{"compound": "Hf2Ti3CN4", "space_group": "R-3m", "system": "neutral Hf-on-Ti antisite (site 1 of 2), 40-atom cell, from the pure elements", "method": "PET-OMAD-S (machine-learned potential)", "formation energy E_f [eV]": -0.05}
{"compound": "Al6P4AsSb", "space_group": "Cm", "system": "S substituting for P (site 2 of 4), 1 in 12", "method": "GGA-PBE", "remark": "doubtful: it includes the strain energy of another functional's geometry", "substitution energy E_sub [eV]": 0.52}
{"compound": "Sr2MgB2S6", "space_group": "C2/m", "system": "(100) surface, 4.8 Å film", "method": "GGA-PBEsol", "average distance from each atom to its closest neighbor [angstrom]": 2.078, "geometric slab thickness excluding atomic radii [angstrom]": 4.602, "minimum interatomic distance [angstrom]": 1.774}
{"compound": "Co₂B", "space_group": "I4/mcm", "method": "WC", "magnetic moment per atom [μB/atom]": 0.60, "experiment": "saturation moment per atom 0.5222 μB (single crystal, easy-axis spontaneous magnetization from Arrott-Belov plots)"}
{"compound": "YAu₄Ag", "space_group": "F-43m", "system": "Y_Au×, 24-atom host supercell", "method": "GGA-PBEsol", "average nearest-neighbor outward relaxation at the defect site [angstrom]": -0.003, "largest displacement of a host atom [angstrom]": 0.964}
{"compound": "CsCl-type IrGa", "method": "r2SCAN+rVV10", "cell volume per atom [A^3/atom]": 13.8, "experiment": "volume 13.55 Å³/atom (diffraction)"}
{"compound": "BiSb5Ni6", "space_group": "R32", "method": "SevenNet-l3i5 (machine-learned potential)", "cell volume per atom [A^3/atom]": 17.9}
{"compound": "cubic BaSnO₃", "method": "GGA-PBE", "bulk elastic modulus [GPa]": 135, "experiment": "bulk modulus 145.8 GPa (polycrystal, 95% dense, ultrasonic pulse-echo)"}